crystal & space group & experiment & functional & remark & result \\
\hline
tetragonal Be$_{2}$CdPbSe$_{4}$ & No. 82 & - & DFT-LDA & - & formation energy -0.53 eV atom⁻¹ \\
orthorhombic Ba$_{2}$Au$_{3}$Ga & No. 25 & - & PET-OMat-S (machine-learned potential) & - & formation energy -0.70 eV atom⁻¹ \\
orthorhombic ScGaAlN$_{3}$ & No. 44 & - & DFT (PBEsol) & - & ε(0) 50.5 \\
cubic Ba$_{2}$NbSnO$_{6}$ & No. 225 & - & DFT-LDA & doubtful: the cell and its end members may not have kept one structure & BaNbO$_{3}$–BaSnO$_{3}$ mixing energy (Pm$\bar{3}$m endmembers as reference) 83.27 meV per atom \\
NaKF2 & R-3m & - & DFT (PBEsol) & - & atomic volume 15.4 Å³ per atom \\
tetragonal strontium sulfate & No. 141 & SrSO4 (Pnma): bulk modulus = 82 GPa & DFT (PBEsol) & - & B$_{0}$ 69 GPa \\
tetragonal aluminum nitride & No. 136 & AlN (P63mc): volume = 10.43 Å³/atom (diffraction) & HISS & - & atomic volume 10.7 Å³ per atom \\
triclinic Be$_{4}$Br$_{6}$ICl & No. 1 & - & r2SCAN+D3(BJ) & doubtful & hole conductivity effective mass (directional harmonic mean) 1.802 m₀ \\